DFT results

crystal; symmetry; system; method; remark; result; experiment
Y4AsTe3; Cmmm; P substituting for As, 1 in 4; r2SCAN; -; "a-axis lattice constant 8.701 Å; lattice parameter b 12.19 Å; cell length c 4.254 Å; mean distance between the dopant and its 6 nearest neighbours 2.768 Å; volumetric strain based on volume per atom -0.381 %"; -
Sr5CaO6; C2/m, No. 12; -; HSE06; -; "a-axis lattice constant 6.257 Å; lattice parameter b 10.84 Å; cell length c 6.253 Å; theoretical density 4.769 g/cm3; mean distance to the closest neighbouring atom 2.514 Å; β (conventional cell) 109.5 deg"; -
melilite-type K2CoV2O7; -; -; r2SCAN; -; "a-axis lattice constant 8.420 Å; cell length c 5.575 Å"; a = 8.457, c = 5.573 Å (powder X-ray diffraction)
silicon(IV) oxide; R-3, No. 148; Ge_Si center, 1 in 12; HSE06; doubtful: two programs disagree under PBEsol; "a-axis lattice constant 12.63 Å; cell length c 7.275 Å; volumetric strain based on volume per atom -1.189 %"; -
Pd8Au; C2/m, No. 12; -; r2SCAN; -; "a-axis lattice constant 9.224 Å; lattice parameter b 8.342 Å; cell length c 3.946 Å; theoretical density 12.68 g/cm3; mean distance to the closest neighbouring atom 2.763 Å; average distance between Au and its 12 nearest neighbours 2.795 Å"; -
SrLaAgZn; Pm, No. 6; -; PBEsol; -; "a-axis lattice constant 4.039 Å; lattice parameter b 4.754 Å; cell length c 6.197 Å; theoretical density 5.899 g/cm3; mean distance to the closest neighbouring atom 3.019 Å; average distance between Sr and its 7 nearest neighbours 3.266 Å"; -
niobia; P-1, No. 2; Co_Nb center, 1 in 8; r2SCAN; -; "a-axis lattice constant 3.791 Å; lattice parameter b 3.973 Å; cell length c 6.682 Å; mean distance between the dopant and its 6 nearest neighbours 1.913 Å; volumetric strain based on volume per atom -1.724 %"; -
TaS4; C2/c; Se substituting for S (site 4 of 4), 1 in 32; r2SCAN+D3(BJ); -; "a-axis lattice constant 13.35 Å; lattice parameter b 10.44 Å; cell length c 7.011 Å; mean shortest interatomic distance from the doping site 2.224 Å; volumetric strain based on volume per atom 0.451 %"; -
B2 TmCd; -; -; PBEsol; -; a-axis lattice constant 3.700 Å; a = 3.66 Å
Hf2Co6B; P4/mmm; Zr substituting for Hf, 1 in 8; r2SCAN; -; "a-axis lattice constant 3.815 Å; cell length c 7.304 Å; mean distance between the dopant and its 12 nearest neighbours 2.668 Å; volumetric strain based on volume per atom 0.198 %"; -
Y2Se2Te; Immm; -; HSE06; -; "a-axis lattice constant 4.235 Å; lattice parameter b 5.638 Å; cell length c 13.46 Å; theoretical density 4.788 g/cm3; mean distance to the closest neighbouring atom 2.890 Å; average distance between Se and its 4 nearest neighbours 2.846 Å"; -
GaAl5P6; P-4m2, No. 115; -; r2SCAN; -; "a-axis lattice constant 3.873 Å; cell length c 16.41 Å"; -
Mg2Zn2SSe3; Cm, No. 8; -; PBEsol; -; "a-axis lattice constant 6.971 Å; lattice parameter b 4.027 Å; cell length c 13.49 Å; theoretical density 3.992 g/cm3; mean distance to the closest neighbouring atom 2.454 Å; average distance between S and its 4 nearest neighbours 2.424 Å"; -
Sc3ZnN; Imma, No. 74; -; PBEsol; -; "a-axis lattice constant 6.168 Å; lattice parameter b 8.651 Å; cell length c 6.123 Å"; -
Fe3Ge; Fm-3m; Ag substituting for Fe (next to 4 Fe and 4 Ge), 4.17% Ag; PBEsol; -; "a-axis lattice constant 5.675 Å; mean distance between the dopant and its 8 nearest neighbours 2.563 Å; volumetric strain based on volume per atom 2.319 %"; -
lanthanum fluoride molybdate; C2/m, No. 12; S_O center (site 1 of 3), 1 in 16; r2SCAN; -; "a-axis lattice constant 9.783 Å; lattice parameter b 7.645 Å; cell length c 7.359 Å; mean shortest interatomic distance from the doping site 2.158 Å; volumetric strain based on volume per atom 1.603 %"; -
BaSiSe3; C2/m; Ga substituting for Si, 1 in 8; r2SCAN; -; "a-axis lattice constant 11.37 Å; lattice parameter b 9.567 Å; cell length c 5.340 Å; mean distance between the dopant and its 4 nearest neighbours 2.391 Å; volumetric strain based on volume per atom -0.463 %"; -
Rh3P2; C222, No. 21; S_P center, 1 in 12; r2SCAN; -; "a-axis lattice constant 4.737 Å; lattice parameter b 4.739 Å; cell length c 6.197 Å; mean distance between the dopant and its 7 nearest neighbours 2.436 Å; volumetric strain based on volume per atom 0.171 %"; -
Ru2Cl5I; Amm2; -; r2SCAN+rVV10; -; "a-axis lattice constant 5.662 Å; lattice parameter b 10.64 Å; cell length c 6.428 Å"; -
Cd6Se5Te; Pm, No. 6; Ga_Cd center (site 5 of 6), 1 in 12; r2SCAN; -; "a-axis lattice constant 7.601 Å; lattice parameter b 4.399 Å; cell length c 10.69 Å; mean distance between the dopant and its 4 nearest neighbours 2.537 Å; volumetric strain based on volume per atom -0.374 %"; -
KCd2F5; Immm; Br substituting for F (3-fold site), 1 in 20; r2SCAN; -; "a-axis lattice constant 3.554 Å; lattice parameter b 5.793 Å; cell length c 11.92 Å; mean distance between the dopant and its 3 nearest neighbours 2.634 Å; volumetric strain based on volume per atom 5.161 %"; -
ScNiSn; F-43m, No. 216; Pt_Ni center, 1 in 8; r2SCAN; -; "a-axis lattice constant 6.171 Å; mean distance between the dopant and its 8 nearest neighbours 2.763 Å; volumetric strain based on volume per atom 1.611 %"; -
Mg5ZnGa2; P63/mmc, No. 194; In_Zn center, 1 in 6; r2SCAN; -; "a-axis lattice constant 4.634 Å; cell length c 17.70 Å; mean distance between the dopant and its 5 nearest neighbours 2.785 Å; volumetric strain based on volume per atom 1.591 %"; -
EuHgGeSe4; Ama2, No. 40; Ga_Ge center, 1 in 4; PBEsol; -; "a-axis lattice constant 10.54 Å; lattice parameter b 10.41 Å; cell length c 6.629 Å; mean distance between the dopant and its 4 nearest neighbours 2.414 Å; volumetric strain based on volume per atom -0.483 %"; -
SrLa2O4; Fd-3m; Se substituting for O, 1 in 16; HSE06; -; "a-axis lattice constant 10.41 Å; mean distance between the dopant and its 4 nearest neighbours 2.933 Å; volumetric strain based on volume per atom 3.193 %"; -
La5Ge2Te; Fmmm; Sn substituting for Ge (site 2 of 2), 1 in 8; r2SCAN; -; "a-axis lattice constant 11.91 Å; lattice parameter b 11.85 Å; cell length c 14.06 Å; mean distance between the dopant and its 9 nearest neighbours 3.299 Å; volumetric strain based on volume per atom 1.117 %"; -
Al2GeSe; I-42d, No. 122; I_Se center, 1 in 10; r2SCAN; -; "a-axis lattice constant 5.736 Å; cell length c 11.68 Å; mean distance between the dopant and its 4 nearest neighbours 2.884 Å; volumetric strain based on volume per atom 1.572 %"; -
LiTlSSe; I212121, No. 24; Zn_Li center, 25% Zn; r2SCAN; -; "a-axis lattice constant 5.849 Å; lattice parameter b 5.953 Å; cell length c 11.92 Å; mean distance between the dopant and its 4 nearest neighbours 2.399 Å; volumetric strain based on volume per atom 1.892 %"; -
In3Se4; R-3m, No. 166; -; rVV10; -; "a-axis lattice constant 4.100 Å; cell length c 38.16 Å"; a = 3.964, c = 39.59 Å (layered rhombohedral)
TlHgAsS3; Cmce, No. 64; Cd_Tl center, 25% Cd; r2SCAN; -; "a-axis lattice constant 8.338 Å; lattice parameter b 8.949 Å; mean distance between the dopant and its 9 nearest neighbours 3.279 Å; volumetric strain based on volume per atom -1.507 %"; -
InGaAl3N5; Cm, No. 8; O_N center (next to 2 Al, 1 Ga and 1 In), 1 in 15; r2SCAN; -; "a-axis lattice constant 10.65 Å; lattice parameter b 3.184 Å; cell length c 7.864 Å; mean distance between the dopant and its 4 nearest neighbours 2.052 Å; volumetric strain based on volume per atom 0.855 %"; -
Pt9Zn2Sn; P4/mmm; Au substituting for Pt (site 1 of 4), 1 in 18; r2SCAN; -; "a-axis lattice constant 3.962 Å; cell length c 11.76 Å; mean distance between the dopant and its 12 nearest neighbours 2.849 Å; volumetric strain based on volume per atom 0.689 %"; -